DFT results

Task: estimate the DFT (r2SCAN) result for ordered AgTe0.5Se1.5 (Immm).
Answer: ε2 at 0.5 eV excluding the intraband (Drude) term 38, ε2 at 0.75 eV excluding the intraband (Drude) term 37, ε2 at 1 eV excluding the intraband (Drude) term 28, ε2 at 1.25 eV excluding the intraband (Drude) term 29, ε2 at 1.5 eV excluding the intraband (Drude) term 29 and ε2 at 2 eV excluding the intraband (Drude) term 32

Q: What does DFT (r2SCAN) give for Ba3ZnGa2 (Cmmm)?
A: The calculated band-gap energy is 0.00 eV.

Task: estimate the DFT (r2SCAN) result for NaPF6 (Fm-3m).
Answer: 3p orbital population per P atom (occupied states) 0.8, normalized first moment of the occupied P 3p projected density of states about the VBM -5.39 eV, 2p orbital population per F atom (occupied states) 5.6 and normalized first moment of the occupied F 2p projected density of states about the VBM -2.17 eV

Task: estimate the r2SCAN+rVV10 result for C8H8Br2N4O2Re (C2/c).
Answer: volume per atom 12.7 A^3/atom

Task: estimate the DFT (r2SCAN) result for Cu2Au6Al (C2/m).
Answer: free-carrier plasma energy without interband screening 7.08 eV, smallest eigenvalue of the unscreened plasma frequency tensor 6.03 eV, plasmonic quality factor −ε1/ε2 at 633 nm 1.8, opaque-surface solar absorptance α_sol 23 %, T_vis of a 10 nm film 41 % and width of the hyperbolic region 0.00 eV

Q: What does DFT (r2SCAN) give for ScMg6Zr (P4/mmm)?
A: The Bader volume averaged over Sc sites is 18.5 Å^3, the Bader volume averaged over Mg sites is 17.3 Å^3 and the Bader volume averaged over Zr sites is 57.9 Å^3.

Task: estimate the DFT (r2SCAN) result for La5SnSi2 (I4/mcm).
Answer: volume per atom 30.4 A^3/atom

Task: estimate the DFT (r2SCAN) result for CrMn3Ga2C2 (P3m1).
Answer: Cr-site Vzz 3.82 ×10²¹ V/m², asymmetry parameter of the electric field gradient at Cr 0.00, Cr quadrupolar coupling constant CQ (absolute value) 13.9 MHz and highest nuclear quadrupole resonance frequency of chromium 6.93 MHz

Q: What does DFT (r2SCAN) give for Ta5As4 (I4/m)?
A: The bulk resistivity times mean free path along the axis where the product is largest is 41.9 ×10⁻¹⁶ Ω m².

Q: What does r2SCAN+rVV10 give for LuScO2I2 (C2/m)?
A: The volume per atom is 23.4 A^3/atom.

Task: estimate the DFT (r2SCAN) result for ordered In0.75Ga1.25O3 (Ia-3d).
Answer: shear modulus 74.3 GPa, Young's modulus E 194 GPa, lateral contraction ratio ν 0.31, crystal density 6.62 g/cm3, bulk modulus B 169 GPa and universal anisotropy factor AU 0.04

Task: estimate the DFT (r2SCAN) result for Cu5Si (Cmmm).
Answer: 3d orbital population per Cu atom (occupied states) 9.7, copper 3d band centre (filled states only, Fermi level at zero) -3.42 eV, 3p orbital population per Si atom (occupied states) 3.4 and silicon 3p band centre (filled states only, Fermi level at zero) -4.59 eV

Q: What does DFT (r2SCAN) give for CaMgGa4 (Immm)?
A: The formation energy from the elements is -0.36 eV per atom.

Task: estimate the r2SCAN+rVV10 result for MoO2Br2 (Pmm2).
Answer: Br quadrupolar coupling constant CQ (absolute value) 190 MHz and highest nuclear quadrupole resonance frequency of bromine 97.4 MHz

Q: What does r2SCAN+U give for Fe11InO16 (Cmcm)?
A: The In-site Vzz is 3.37 ×10²¹ V/m², the asymmetry parameter of the electric field gradient at In is 0.24, the In quadrupolar coupling constant CQ (absolute value) is 63.0 MHz and the highest nuclear quadrupole resonance frequency of indium is 10.4 MHz.

Task: estimate the r2SCAN shifted to the HSE06 gap result for K2CrWN4 (P1).
Answer: refractive index n for 589 nm light polarised nearly perpendicular to (010) 3.37, principal refractive index at 589 nm (axis inclined 56° to c) 3.50 and real part of the refractive index at 589 nm with the electric field 26° off the a axis 3.72

Q: What does DFT (r2SCAN) give for Ta5Fe3 (P6_3/mcm)?
A: The Bader volume averaged over Ta sites is 15.6 Å^3 and the Bader volume averaged over Fe sites is 15.2 Å^3.

When MoCl5 (C2/m) is measured, the volume is 25.90 Å³/atom (diffraction).
Task: estimate the r2SCAN+U+rVV10 result for MoCl5 (P-1).
Answer: volume per atom 24.9 A^3/atom

Q: What does r2SCAN+rVV10 give for Pb2IrBr8 (P-1)?
A: The volume per atom is 32.4 A^3/atom.

Task: estimate the DFT (r2SCAN) result for Li2La3CmSb2O12 (P1).
Answer: convex hull distance ΔE_hull 3 meV atom⁻¹, atomization energy per atom 5.73 eV per atom, crystal density 7.23 g/cm3, total magnetization 7 μB per formula unit and SOC-corrected formation energy -2.824 eV per atom

Task: estimate the hybrid DFT (HSE06) result for BiPtInO6 (P4_2nm).
Answer: calculated band-gap energy 1.03 eV

Q: What does DFT (r2SCAN) give for Rh2IrPt (R-3m)?
A: The colour parameter L* is 92, the a* value is -1, the color parameter b* is 3 and the CIELAB chroma is 3.

Q: What does r2SCAN shifted to the HSE06 gap give for AcZnPa2N5 (I4/mcm)?
A: The long-wavelength refractive index is 3.04, the ε_inf is 9.24, the refractive index at a wavelength of 589 nm is 3.47, the birefringence in the long-wavelength limit is 0.200, the birefringence value (Δn) at λ = 589 nm is 0.279 and the direct absorption onset at α = 1 μm⁻¹ is 1.89 eV.

Q: What does hybrid DFT (HSE06) give for Cs5ClF4 (C2/m)?
A: The calculated smallest valence-to-conduction band separation at the same k-point is 6.68 eV and the bandgap calculated with spin–orbit coupling (SOC) is 6.66 eV.

Q: What does r2SCAN shifted to the HSE06 gap + SOC give for La3BiSe6 (Cmc2_1)?
A: The long-wavelength refractive index is 2.86, the ε_inf is 8.17, the refractive index at a wavelength of 589 nm is 3.18, the birefringence in the long-wavelength limit is 0.277, the birefringence value (Δn) at λ = 589 nm is 0.764 and the direct absorption onset at α = 1 μm⁻¹ is 1.74 eV.

Task: estimate the r2SCAN+U result for TiO (P-62m).
Answer: bulk modulus K 191 GPa

Q: What does DFT (r2SCAN) give for Mn2ZrAl (Fm-3m)?
A: The bulk modulus K is 86 GPa.

Task: estimate the DFT (r2SCAN) result for LiZnPO4 (R3).
Answer: conduction-band effective mass parallel to the ab plane 0.54 m0 and electron effective mass along [001] 0.53 m0

Task: estimate the DFT (r2SCAN) result for YBi2RuO8 (Cmmm).
Answer: N(EF) 0.11 per eV per atom

Q: What does r2SCAN+rVV10 give for C7H5N (Pc)?
A: The CBM effective mass is 2.60 m0.

Task: estimate the DFT (r2SCAN) result for Y2RuGe (P2_1/m).
Answer: free-carrier plasma energy without interband screening 1.92 eV, smallest eigenvalue of the unscreened plasma frequency tensor 1.44 eV, lowest plasmon energy 14.51 eV, plasmonic quality factor −ε1/ε2 at 633 nm 0.16, opaque-surface solar absorptance α_sol 44 % and T_vis of a 10 nm film 27 %

Task: estimate the DFT (r2SCAN) result for KBiW2O8 (C2/c).
Answer: electron effective mass along the b axis 1.3 m0, me*[100] 1.8 m0 and electron effective mass perpendicular to the ab plane 2.0 m0